First-principles data

- ZnCd5S3Te3 (Cm), neutral S on the Te site (site 3 of 3), calculated in a cell of 36 atoms: DD-r²SCANH calculated largest energy gap near the Fermi level 1.905 eV, calculated energy gap between occupied and unoccupied states 1.905 eV
- Ge6SiC (Cm), (010) slab, 3.8 Å thick film: r2SCAN ionization potential (IP) 5.12 eV
- SrCaAgBi (F-43m), neutral Ag-on-Ca antisite, 32-atom cell, from the pure elements: r2SCAN formation energy E_f 1.98 eV
- Al4In3As5Sb2 (Cm), Cd dopant on an In site (site 2 of 3), 1 out of 9: HSE06 calculated largest energy gap near the Fermi level 0.887 eV, calculated energy gap between occupied and unoccupied states 0.000 eV
- AlInZr2 (P4/mmm), Zn dopant on an Al site, 1 out of 8: PET-MAD-S 1.6 (machine-learned potential) substitutional energy 0.43 eV
- Bi7SbO4S8 (I4mm): r²SCAN+D3(BJ) direction-averaged hole mass m_h (harmonic mean) 0.417 m_e, median energy of optical transitions 3.295 eV, ΔE_mix vs. P4/nmm Bi2OS2 and P4/nmm Sb2OS2 0.248 meV atom⁻¹
- BaNiO2, (100) film, about 14 Å thick, with S for the outermost O: vdW-DF-cx (remark: doubtful) ionization potential (IP) 3.60 eV
- Ni7Pt3 (Pmm2), Co dopant on a Ni site (site 3 of 7), 1 out of 28: PBEsol lattice parameter a 2.613 angstrom, cell length b 3.487 angstrom, c lattice constant 13.12 angstrom, average nearest-neighbor distance at the 12-coordinate dopant site 2.543 angstrom, volumetric strain based on volume per atom 0.049 %
- CoIrW6 (Pm-3), In dopant on an Ir site, 1 out of 4: PBEsol substitutional energy 2.02 eV
- L12 Pt3Cr: BEEF-vdW electronic density of states near the Fermi level (within about 0.4 eV) 1.099 states/eV per atom, DOS spin polarization near E_F 58.36 %, maximum spin magnetic moment on a single atom 2.722 μ_B [expt.: ordered moment 2.88 μB (for Cr, polarized neutron diffraction)]
- Pb2As3O6Br (P21/m): HSE06 calculated largest energy gap near the Fermi level 4.434 eV, calculated energy gap between occupied and unoccupied states 4.434 eV
- Ir4ZrHf3Sb4 (P-42m): LDA electronic density of states near the Fermi level (within about 0.4 eV) 0.323 states/eV per atom, ΔE_mix vs. P-42m HfIrSb and P-42m ZrIrSb 13.62 meV atom⁻¹
- VLi2GeO5 (P4/nmm), Sn dopant on a Ge site, 1 out of 4: PBEsol+DMFT largest paramagnetic-state d-shell local moment at long times 1.028 μ_B, largest instantaneous d-shell magnetic moment 1.589 μ_B
- Ge3Se2Te (P3m1), I dopant on a Se site (site 1 of 2), 1 out of 8: rVV10 calculated largest energy gap near the Fermi level 0.578 eV, calculated energy gap between occupied and unoccupied states 0.000 eV
- WSSe (Pm), isolated sheet, number of layers: 2: r²SCAN+D3(BJ) cleavage energy E_cl 0.48 J/m2
- AlGa4Sb5 (I-4): PBEsol formation energy -0.12 eV per atom
- PdAuAl4 (P4/mmm): PBEsol elastic tensor component C33 152.8 GPa, elastic tensor component C44 45.89 GPa, Poisson's ratio (Voigt–Reuss–Hill average) 0.358, isotropic aggregate V_P 5.055 km s⁻¹, transverse sound velocity v_t of the polycrystalline aggregate 2.376 km s⁻¹, Debye temperature derived from elastic moduli 306.4 K
- Zn6Pt3Sr2 (P-62m), (10-10) slab, 6.7 Å thick film: HSE06 E_vac − E_F 3.13 eV
- TiWO4 (P2_1), (001) slab, 10.1 Å thick film: HISS+SOC calculated E_g^dir 0.916 eV
- La4GeAsS2 (P2/m), neutral S-site vacancy (site 2 of 2), 32-atom host supercell, chemical potentials taken from the elemental phases: r2SCAN formation energy E_f 5.26 eV
- Sc2TeS (R3m), neutral S vacancy, 28-atom cell, from the pure elements: LDA (remark: doubtful: it includes the strain energy of another functional's geometry) formation energy E_f 5.64 eV
- Al4NPAs2 (I-42m): r2SCAN elastic tensor component C44 76.65 GPa, Poisson's ratio (Voigt–Reuss–Hill average) 0.259, estimated Vickers hardness (empirical correlation) 8.831 GPa, isotropic aggregate V_P 7.246 km s⁻¹, transverse sound velocity v_t of the polycrystalline aggregate 4.132 km s⁻¹, Debye temperature derived from elastic moduli 518.4 K
- W2Sc2C3 (P-1), Mo dopant on a W site, 1 out of 10: r2SCAN lattice parameter a 3.185 angstrom, cell length b 5.454 angstrom, c lattice constant 5.708 angstrom, average nearest-neighbor distance at the 4-coordinate dopant site 2.104 angstrom, volumetric strain based on volume per atom 0.053 %
- GaRuSr4O8 (Cmmm): PBEsol (remark: not the ground state) lattice parameter a 5.510 angstrom, cell length b 12.37 angstrom, c lattice constant 5.510 angstrom
- Zn2Cd2S3Te (Pm), Ga dopant on a Zn site (next to 3 S and 1 Te), 1 out of 8: LDA substitutional energy 1.04 eV
- Ga2PdY (Cmcm), neutral Pd-site vacancy, 32-atom host supercell, chemical potentials taken from the elemental phases: WC (remark: doubtful: it includes the strain energy of another functional's geometry) formation energy E_f 2.64 eV
- TlV2Nb3 (Cmmm): HISS+SOC electronic density of states near the Fermi level (within about 0.4 eV) 0.488 states/eV per atom, ΔE_mix vs. Cmmm V5Tl and Cmmm Nb5Tl -1.831 meV atom⁻¹
- Mg5Pt3 (I4/mcm): LDA electronic density of states near the Fermi level (within about 0.4 eV) 0.360 states/eV per atom
- Ti2Si3 (P6_3/mmc), W dopant on a Ti site, 1 out of 16: AM05 (remark: doubtful: it includes the strain energy of another functional's geometry) substitutional energy 1.13 eV
- Tl9Pd13 (P-3m1), neutral Pd-site vacancy (site 4 of 4), calculated in a cell of 44 atoms: LDA electronic density of states near the Fermi level (within about 0.4 eV) 0.381 states/eV per atom
- Zr3Pd2In (P4/mmm), Cd substituting for In, 1 in 4: HSE06 (remark: doubtful: it relaxed to a cell whose proportions differ from the given one's by over 8%) electronic density of states near the Fermi level (within about 0.4 eV) 0.710 states/eV per atom
- GaIrFe (P-62m): HSE06 (remark: doubtful: it includes the strain energy of another functional's geometry) formation energy -0.40 eV per atom